Simulation summary

As measured, the (001) surface of MgO (Fm-3m) has a surface energy of 1.2 J/m² ((001) face, extrapolated to 0 K). According to PET-OMat-S+D3(BJ) (machine-learned potential), the (001) surface of MgO [Fm-3m] (10.5 Å film) has a surface energy per unit area of 1.4 J/m2.

According to r2SCAN, the monoclinic aluminum gallium antimonide Al<sub>5</sub>GaSb<sub>6</sub>(010) surface [Cm, monoclinic] (6.6 Å film) has an electron affinity χ of 4.8 eV.

At the revTPSS level, BaSrPrSbO6 [F-43m] shows a net spin moment of 0.2 μB/atom.

According to PBE, a thin (100)-oriented layer of strontium tin phosphide SrSnP (about 9 Å thick (on the ordered crystal's own axes), with Ga for the outermost Sn) has a work function φ of 2.7 eV.

According to AM05, body-centered cubic Nb has an average DOS within approximately ±0.4 eV of the Fermi level of 1.329 states/eV per atom.

According to PBEsol, a neutral vacant Al site (Va<sub>Al</sub>) (site 2 of 3) in trigonal ordered Ga<sub>0.5</sub>Al<sub>0.5</sub>N [P3m1, trigonal] (48-atom cell, from the pure elements) has an energy of formation of 9.1 eV.

At the LDA level, the cubic palladium selenide PdSe<sub>2</sub>(001) surface [Pa-3, cubic] (12.4 Å film) (remark: doubtful: it includes the strain energy of another functional's geometry) shows a surface energy per unit area of 0.6 J/m2.

As measured, SiO2 (P42/mnm) has an optical gap of 8.75 eV (single crystal, 290 K, optical absorption threshold). According to PBEsol+D3, quartz (SiO<sub>2</sub>) [P3<sub>2</sub>21, trigonal] has a calculated min. direct gap of 6.129 eV.

Experimentally, Zn0.6Mg0.4O (alloy, wurtzite, P63mc) has an optical gap of 4.35 eV (film, 298 K, direct-gap plot, excitonic edge, barrier layer, optical transmittance). At the r2SCAN level, Ag substituting for Mg in Mg2Zn3O5 [R-3m] (1 in 8) shows a calculated largest gap near E<sub>F</sub> of 1.187 eV and a calculated gap between the highest occupied and lowest unoccupied levels of 0.000 eV.

At the PBEsol level, a neutral H interstitial in TiZrN2 [P4/mmm] (32-atom cell) shows an average DOS within approximately ±0.4 eV of the Fermi level of 0.408 states/eV per atom.

At the PET-OMat-S (machine-learned potential) level, the monoclinic hafnium vanadium carbide Hf<sub>2</sub>VC<sub>3</sub>(100) surface [C2/m, monoclinic] (13.5 Å film) shows a surface energy per unit area of 1.5 J/m2.

At the r2SCAN level, monoclinic intermetallic Ag<sub>2</sub>Ni<sub>2</sub>Cd<sub>3</sub>Sn<sub>3</sub> [Pm, monoclinic] shows a mean atomic volume of 20 Å³/atom.

Experiment gives bulk CuInTe2 (I-42d) a band gap of 0.95 eV. According to HSE06, a freestanding sheet of tetragonal copper indium telluride CuInTe<sub>2</sub> [P-4m2, tetragonal] (1 layer) has a calculated VBM–CBM gap of 1.8 eV.

According to PBE+D3(BJ), the rhombohedral TlGaPAs(11-20) surface [R3m, rhombohedral] (4.1 Å film) has an electron affinity χ of 3.9 eV.

At the PBE level, the tetragonal ordered Mg<sub>0.5</sub>Cd<sub>0.5</sub>O(110) surface [P4/mmm, tetragonal] (11.5 Å film) shows a mean nearest-neighbour distance of 2.208 Å, a film thickness (nucleus to nucleus) of 9.353 Å and a smallest interatomic separation of 2.109 Å.

According to r2SCAN, the orthorhombic intermetallic TaW<sub>2</sub>(001) surface [Fmmm, orthorhombic] (6.8 Å film) has an average DOS within approximately ±0.2 eV of the Fermi level of 0.810 states/eV per atom.

At the PBEsol level, cubic iron indium oxide FeIn<sub>2</sub>O<sub>4</sub> [Fd-3m, cubic] shows a mean atomic volume of 13 Å³/atom.

At the PBE level, MnP-type PdSi shows an average DOS within approximately ±0.4 eV of the Fermi level of 0.272 states/eV per atom.

According to vdW-DF-C09, the orthorhombic cobalt nickel silicide CoNi<sub>2</sub>Si<sub>6</sub>(100) surface [Immm, orthorhombic] (3.8 Å film) (remark: doubtful) has an average DOS within approximately ±0.2 eV of the Fermi level of 0.328 states/eV per atom.

As measured, bulk TlCl (Pm-3m) has a smallest direct gap of 3.42 eV. According to PBE, the (001) surface of TlCl [Fm-3m] (9.8 Å film) has a calculated min. direct gap of 2.889 eV.

At the PBE level, hexagonal titanium gallium arsenide Ti<sub>2</sub>GaAs<sub>3</sub> [P-6m2, hexagonal] shows an E<sub>form</sub> of -0.5 eV per atom.

At the PBEsol level, a neutral vacant Li site (Va<sub>Li</sub>) (14-fold site) in orthorhombic intermetallic Li<sub>2</sub>Ga [Cmcm, orthorhombic] (36-atom cell, Ga-rich) shows an energy of formation of 0.3 eV.

At the r2SCAN level, a neutral Pt vacancy (next to 1 Se and 5 Te) in Pt3Se2Te4 [Cm] (27-atom cell) shows a mean radial shift ⟨Δr⟩ of the defect's first neighbours (negative if inward) of 0.086 Å and a largest host-atom relaxation distance of 0.369 Å.

At the PBE level, the orthorhombic SnGeSi<sub>4</sub>(100) surface [Imm2, orthorhombic] (8.1 Å film, hydrogen-capped) shows a VBM depth below vacuum of 4.5 eV.

According to PBE+rVV10L+U, a freestanding sheet of CrBr<sub>2</sub>Cl has a maximum spin magnetic moment on a single atom of 3.044 μ_B.

According to PBE, the monoclinic ordered Hf<sub>0.5</sub>Zr<sub>0.5</sub>O<sub>2</sub>(100) surface [P2<sub>1</sub>, monoclinic] (15.1 Å film) has an electron affinity χ of 3.7 eV.

At the WC level, a freestanding sheet of ordered FeSe<sub>0.25</sub>S<sub>0.75</sub> (remark: doubtful) shows a work function φ of 4.6 eV.

According to PBE, the (110) surface of TiVMnCo [P4mm] (8.3 Å film) has a mean nearest-neighbour distance of 2.386 Å, a film thickness (nucleus to nucleus) of 6.461 Å and a smallest interatomic separation of 2.253 Å.

According to PBE, the cubic silver selenide AgSe(110) surface [F-43m, cubic] (8.3 Å film) has a work function φ of 5.6 eV.

At the PBE level, the (100) surface of LaNiZnSi [Cmmm] (4.2 Å film) (remark: doubtful) shows an average DOS within approximately ±0.2 eV of the Fermi level of 0.483 states/eV per atom.

According to PBE, a thin (10-10)-oriented layer of magnesium telluride MgTe (about 7 Å thick, with Se for the outermost Te) has a VBM depth below vacuum of 5.6 eV.

According to PET-MAD-S 1.6 (machine-learned potential), the monoclinic ordered Hf<sub>0.5</sub>Ti<sub>0.5</sub>Si(010) surface [P2<sub>1</sub>/m, monoclinic] (7.4 Å film) has a surface energy per unit area of 2.0 J/m2.